Calculated properties

Li3RhO4 (space group Cmmm), +2% biaxial strain in the (010) plane, other dimensions held by hybrid DFT (HSE06) -> calculated E_g 2.2 eV
Zr3SeTe5 (space group P3m1), (0001)-plane biaxial strain: -0.8% by HSE06+D3(BJ) -> calculated E_g 0.0 eV
4H-SiC (space group P63mc) by hybrid DFT (HSE06) -> calculated E_g 3.1 eV [lab value: band gap = 3.23 eV (4H, 300 K)]
MoPd3 (space group I4/mmm) by SCAN+rVV10 -> calculated E_g 0.0 eV
NiRu3 (space group P-6m2) by TM -> calculated E_g 0.0 eV
Bi4PtPd3Sc4 (space group P-43m) by DFT-PBEsol -> calculated E_g 0.0 eV
ScNbO4 (space group C2/m), +0.8% biaxial strain in the (001) plane by hybrid DFT (HSE06) -> calculated E_g 4.9 eV [lab value: unstrained ScNbO4 (monoclinic wolframite-type, P2/c): band gap = 4.8 eV (powder, UV-vis diffuse reflectance)]
InHfS (space group P4/nmm) by DFT (r2SCAN) -> calculated E_g 0.0 eV